DFT-PBE run on Na2H4NiSe2O10 [P-1], +1% (100) biaxial strain finished: magnetization M = 0.11 μB per atom
DFT-PBE run on InGa2AlAs4 [R3m], uniaxial strain ε = -1% along [0001] finished: strain averaged over the two transverse directions = 0.206 %
PBE+D3 run on vacancy-ordered double perovskite Cs2SnI6, +0.5% (110) biaxial strain finished: frequency of the lowest Γ-point optical mode (negative values denote imaginary frequencies) = 17.51 cm⁻¹
SCAN run on LaBiAl2O6 [R32], +1.5% (0001) biaxial strain finished: calculated band gap = 2.78 eV
DFT-r2SCAN run on CdZn4Se5 [I-4m2] finished: calculated band gap = 1.46 eV; vs observed: Cd0.2Zn0.8Se (alloy, zincblende, F-43m): band gap = 2.37 eV (film, 300 K, spectroscopic ellipsometry)
HSE06@PBE run on BaSn3O4, freestanding sheet (remark: doubtful) finished: IP = 5.81 eV
LAK run on HfCd [P4/nmm], constrained to the TiCd lattice finished: average DOS within approximately ±0.2 eV of the Fermi level = 0.359 states/eV per atom, average Fermi velocity = 6.158 10⁵ m/s
PBEsol+D3(BJ) run on BaCaPI [Pmm2] finished: calculated band gap = 0.50 eV
PBE0@PBE run on HfSn2S5Se, freestanding sheet, strained -2.4% along both in-plane axes finished: calculated E_g (direct) = 2.673 eV
DFT-PBEsol run on Ni3Al [Pmmn] finished: volume = 10.9 Å^3/atom
DFT-HSE06 run on SnWO5 [Pm], -1.6% (001) biaxial strain finished: calculated band gap = 2.05 eV
rev-vdW-DF2 run on In7GaTeSe7 [P3m1] (remark: doubtful: the gap is so narrow that the bands may be crossed or inverted) finished: calculated E_g (direct) = 0.060 eV